We ran DFT (r2SCAN) on Ca₂SeF₂ in P-3m1 (remark: doubtful) and found that its hole eff. mass (directional harmonic avg.) is 0.901 m0.

We ran SevenNet-l3i5 (machine-learned potential) on SrLa₂SnO₆ in R-3 (remark: without LO-TO splitting) and found that its highest Γ-point phonon frequency is 578 cm⁻¹.

We ran hybrid DFT (HSE06) on BaTeSe₂ in P4mm and found that its formation energy is -1.1 eV/atom.

When TiO₂ in P6₃/mmc is calculated with DFT (r2SCAN), the mean atomic volume is 24 Å3/atom. Experimentally, TiO2 (P42/mnm) has a volume of 10.41 Å³/atom (diffraction).

We ran PET-MAD-S 1.6 (machine-learned potential) on La₂Au₆In in Fm-3m and found that its lowest ω_opt(Γ) (< 0 if imaginary) is 30.35 cm⁻¹.

We ran DFT-PBEsol on Mn₂IrCo₂NiAl₂ in Imma and found that its mean atomic volume is 12 Å3/atom.

We ran hybrid DFT (HSE06) on Ba₃HfZr₂Sb₆ in C2/m and found that its calculated VBM–CBM gap is 0.0 eV.

We ran DFT-PBEsol on CdGa₂HfO₆ in P-6m2 and found that its mean atomic volume is 13 Å3/atom.